Computed values

demicheleite-(Cl) (BiSCl) (Pnma), +4.5% uniaxial strain along [001] / PBE+D3(BJ) / lattice constant a: 7.594 Å / lattice constant b: 3.965 Å / lattice constant c: 10.22 Å / density: 5.968 g/cm³ / mean distance to the nearest neighbour: 2.734 Å / shortest distance from S to its first shell of neighbours: 2.638 Å; vs experiment: BiSCl (Pnma): a = 7.751, b = 3.995, c = 9.992 Å (diffraction, on the paper's own axes); unstrained BiSCl (Pnma): density 6.04 g/cm³ (298 K, X-ray)
open-framework Si (Si24) (Cmcm), -1.5% biaxial strain in the (001) plane / GGA-PBE / lattice constant a: 3.799 Å / lattice constant b: 10.60 Å / lattice constant c: 12.87 Å / density: 2.159 g/cm³ / mean distance to the nearest neighbour: 2.331 Å / shortest distance from Si to its first shell of neighbours: 2.324 Å; vs experiment: Si (Cmcm): a = 3.815, b = 10.684, c = 12.628 Å (single crystal, 100 K, single-crystal X-ray diffraction, on the paper's own axes); unstrained Si (Si24, Cmcm): density 2.163 g/cm³
stannite-type copper manganese tin sulfide / GGA-PBE / lattice constant a: 5.513 Å / lattice constant c: 10.89 Å / density: 4.305 g/cm³ / mean distance to the nearest neighbour: 2.350 Å / shortest distance from Cu to its first shell of neighbours: 2.321 Å / longest distance from Cu to its first shell of neighbours: 2.321 Å; vs experiment: a = 5.517, c = 10.806 Å (single crystal, 300 K, single-crystal neutron diffraction), density 4.32 g/cm³ (tetragonal, X-ray density)
ScGa2AlO6 (R3), -3% biaxial strain in the (0001) plane / GGA-PBE / lattice constant a: 4.920 Å / lattice constant c: 14.02 Å / density: 5.210 g/cm³ / mean distance to the nearest neighbour: 1.910 Å / shortest distance from Ga to its first shell of neighbours: 1.928 Å / longest distance from Ga to its first shell of neighbours: 2.127 Å
trimagnesium diantimonide (Mg$_3$Sb$_2$) (P$\bar{3}$m1) / r²SCAN / lattice constant a: 4.567 Å / lattice constant c: 7.244 Å / density: 4.016 g/cm³ / mean distance to the nearest neighbour: 2.879 Å / shortest distance from Sb to its first shell of neighbours: 2.821 Å / longest distance from Sb to its first shell of neighbours: 3.113 Å; vs experiment: a = 4.582, c = 7.243 Å (α, La2O3 type), density 4.01 g/cm³ (α, calculated from X-ray cell)
ordered W$_{0.25}$Mo$_{0.75}$S$_2$ (Imm2) / PBE+D3(BJ) / lattice constant a: 3.150 Å / lattice constant b: 24.16 Å / lattice constant c: 5.456 Å / density: 5.826 g/cm³ / mean distance to the nearest neighbour: 2.401 Å / shortest distance from Mo to its first shell of neighbours: 2.400 Å
wurtzite zinc telluride (P6$_3$mc) / GGA-PBEsol / lattice constant a: 4.278 Å / lattice constant c: 7.044 Å / density: 5.741 g/cm³ / mean distance to the nearest neighbour: 2.626 Å / shortest distance from Zn to its first shell of neighbours: 2.626 Å / longest distance from Zn to its first shell of neighbours: 2.631 Å; vs experiment: a = 4.31, c = 7.09 Å (hexagonal high-temperature form, high-temperature form, above 430 C); ZnTe (cubic, F-43m): density 5.51 g/cm³ (298 K)
SnPbBr4 (P2/m) / rev-vdW-DF2 / lattice constant a: 6.292 Å / lattice constant b: 4.367 Å / lattice constant c: 7.564 Å / density: 5.157 g/cm³ / mean distance to the nearest neighbour: 3.023 Å / β of the conventional cell: 90.01 °
NiTiHf$_2$Si$_8$ (Pm), +3% biaxial strain parallel to (001) / GGA-PBEsol / lattice constant a: 7.168 Å / lattice constant b: 3.671 Å / lattice constant c: 7.373 Å / density: 6.219 g/cm³ / mean distance to the nearest neighbour: 2.444 Å / shortest distance from Ni to its first shell of neighbours: 2.251 Å
Cu$_8$Ag$_2$TaY (R3m) / r²SCAN / lattice constant a: 4.906 Å / lattice constant c: 24.20 Å / density: 9.815 g/cm³ / mean distance to the nearest neighbour: 2.559 Å / shortest distance from Y to its first shell of neighbours: 2.880 Å / longest distance from Y to its first shell of neighbours: 3.095 Å
B1 scandium monosulphide, +3% biaxial strain parallel to (111) / GGA-PBE / lattice constant a: 5.275 Å / density: 3.493 g/cm³ / mean distance to the nearest neighbour: 2.638 Å / shortest distance from Sc to its first shell of neighbours: 2.638 Å / longest distance from Sc to its first shell of neighbours: 2.638 Å / strain normal to the (111) plane: -3.038 %; vs experiment: unstrained ScS (Fm-3m): a = 5.192 Å (Guinier powder X-ray diffraction); unstrained ScS (NaCl type, Fm-3m): density 3.66 g/cm³ (298 K)
Hg$_3$PbSeTe$_3$ (P4/mmm), under 3 GPa / GGA-PBEsol / lattice constant a: 5.982 Å / lattice constant c: 5.874 Å / density: 10.04 g/cm³ / mean distance to the nearest neighbour: 2.937 Å / shortest distance from Se to its first shell of neighbours: 2.937 Å / longest distance from Se to its first shell of neighbours: 2.991 Å